rhombohedral PtPd (R-3m, no. 166), on the lattice of FePd by PBE → mean distance to the nearest neighbour 2.684 Å, mean distance from the Pt site to its 12 nearest neighbours 2.700 Å
cubic ZnCo2Se4 (Fd-3m, no. 227) by PBE → density 6.258 g/cm³, mean distance to the nearest neighbour 2.411 Å, lattice constant a 10.20 Å, mean distance from the Co site to its 6 nearest neighbours 2.399 Å
monoclinic SnGe3Si2N8 (C2, no. 5) by PET-MAD-S 1.6 (machine-learned potential) → lowest optical phonon at the zone centre (negative if imaginary) 131.8 cm⁻¹
orthorhombic ordered Hf0.75Zr0.25O2 (Amm2, no. 38) by HSEsol → computed band gap 5.9 eV
orthorhombic Cs2ZnS2 (Ibam, no. 72), +1.5% biaxial strain in the (001) plane by LDA → longest distance from Cs to its first shell of neighbours 3.916 Å, strain normal to the (001) plane -0.642 %
B4 magnesium oxide, +3.6% shear strain between [1-100] and [0001] by rigid-ion Morse (force field) → energy relative to the unstrained cell 1.986 meV/atom, shear stress 1.466 GPa
AlAs (aluminum arsenide), on the lattice of AlP by r²SCAN → computed band gap 1.6 eV; vs lab value: unstrained AlAs (F-43m): band gap 2.16 eV (approximate)
trigonal SrAl2Ga2 (P-3m1, no. 164) by PET-MAD-S 1.6 (machine-learned potential) → elastic constant C44 29.29 GPa, Poisson's ratio (Hill average) 0.315, longitudinal speed of sound in a polycrystal 4.243 km/s, transverse speed of sound in a polycrystal 2.204 km/s, elastic Debye temperature 254.8 K
tetragonal NbGe2 (niobium digermanide) (I4/mmm, no. 139) by r²SCAN → volume 16 Å³/atom
tetragonal Na4BaS2Cl2 (P4/mmm, no. 123) by PET-MAD-S 1.6 (machine-learned potential) → lowest optical phonon at the zone centre (negative if imaginary) 13.61 cm⁻¹
alpha-quartz silica (P3221, no. 154), +2% biaxial strain in the (0001) plane by HSE06@PBE → computed band gap 7.6 eV; vs lab value: unstrained SiO2 (P3121): band gap 8.6 eV (XPS valence edge plus core-level electron energy loss onset)
InCrCN (P4/mmm) by AM05 → net magnetic moment 0.6 μB/atom
hexagonal Ti6AlSiC4 (P-6m2, no. 187), +2% biaxial strain in the (0001) plane by r²SCAN (remark: doubtful: the average over energy may be far from the value at the Fermi level itself, and can even change the other way) → density of states within about 0.4 eV of the Fermi level 0.303 states/eV per atom
PdNiBi2 (P-3m1) by MACE-MPA-0 (machine-learned potential) → volume 21 Å³/atom
hexagonal lanthanum chloride, +2.4% biaxial strain in the (0001) plane by PBE → lowest optical phonon at the zone centre (negative if imaginary) 76.26 cm⁻¹, mean electronic relative permittivity 3.654, long-wavelength refractive index (mean over directions) 1.911, birefringence (extraordinary less ordinary index) 0.107; vs lab value: unstrained LaCl3 (hexagonal, P63/m): electronic permittivity 3.71 (single crystal, in the basal plane, IR reststrahlen reflection fit), refractive index 1.9
B1 aluminum nitride by PBE (remark: without LO-TO splitting) → highest zone-center phonon frequency 443 cm-1; vs lab value: AlN (F-43m): highest zone-centre phonon 646 cm⁻¹ (film, infrared spectroscopic ellipsometry)
tetragonal MnCoPd3Pt3 (P-4m2, no. 115) by SevenNet-l3i5 (machine-learned potential) → shear modulus (Hill average) 75.39 GPa, Young's modulus (Hill average) 200.0 GPa, elastic constant C11 259.9 GPa, elastic constant C12 165.4 GPa, elastic constant C13 157.8 GPa, elastic constant C33 247.3 GPa
orthorhombic Ag6GaSb (Pmm2, no. 25), -0.75% uniaxial strain along [100] by SevenNet-l3i5 (machine-learned potential) → volume 19 Å³/atom
GeO2 (I41/amd) by rSCAN (remark: doubtful: it includes the strain energy of another functional's geometry) → energy relative to the C2/c structure -59.74 meV/atom
trigonal PtNi (P-3m1, no. 164) by PBE (remark: doubtful: it includes the strain energy of another functional's geometry) → formation energy 0.1 eV/atom; vs lab value: PtNi (P4/mmm): formation enthalpy -19 kJ/mol (298 K, calorimetry)
tetragonal K2ReF4Cl2 (P4/mmm, no. 123), at 1.5 GPa by PBE → net magnetic moment 0.3 μB/atom
GaAlO3 (R32), +0.5% biaxial strain in the (0001) plane by LDA → computed band gap 4.0 eV; vs lab value: GaAlO3 (alloy, R-3c): band gap 6.45 eV (film, XPS energy-loss onset)
tetragonal NaYCdN2 (P-4m2, no. 115) by TPSS (remark: doubtful: the gap is so narrow that the bands may be crossed or inverted) → computed smallest direct gap 1.022 eV
hexagonal FeNbS4 (P-6m2, no. 187), no spin by PBE → density of states within about 0.2 eV of the Fermi level 0.897 states/eV per atom
TiTa2NbO8 (C2/m) by PBEsol → density of states within about 0.4 eV of the Fermi level 0.547 states/eV per atom
hexagonal ZrBeSi (P63/mmc, no. 194), +0.75% biaxial strain in the (10-10) plane by CHGNet 0.3.0 (machine-learned potential) → volume 15 Å³/atom
orthorhombic NbTi3C2Si2 (Pmm2, no. 25), +1% biaxial strain in the (010) plane, other dimensions held by PBEsol → mean distance to the nearest neighbour 2.276 Å, longest distance from Si to its first shell of neighbours 3.008 Å
monoclinic Na6ZnSn2 (C2/m, no. 12) by PBEsol → volume 27 Å³/atom; vs lab value: volume 28.26 Å³/atom (293 K, diffraction)
Ti6CN5 (C2/m) by PET-OMAD-S (machine-learned potential) → shear modulus (Hill average) 178.9 GPa, Young's modulus (Hill average) 443.2 GPa, Poisson's ratio (Hill average) 0.239, longitudinal speed of sound in a polycrystal 9.780 km/s, transverse speed of sound in a polycrystal 5.728 km/s, elastic Debye temperature 896.8 K
tetragonal MgScSe2I (I-4m2, no. 119), +2.25% shear strain between [001] and [100] by GLLB-SC → computed smallest direct gap 3.781 eV
Sb2S3, sheet by LDA → ionization energy 5.5 eV
trigonal PbSn2Se3 (P-3m1, no. 164), -4.5% uniaxial strain along [0001] by PBEsol → mean transverse strain 1.664 %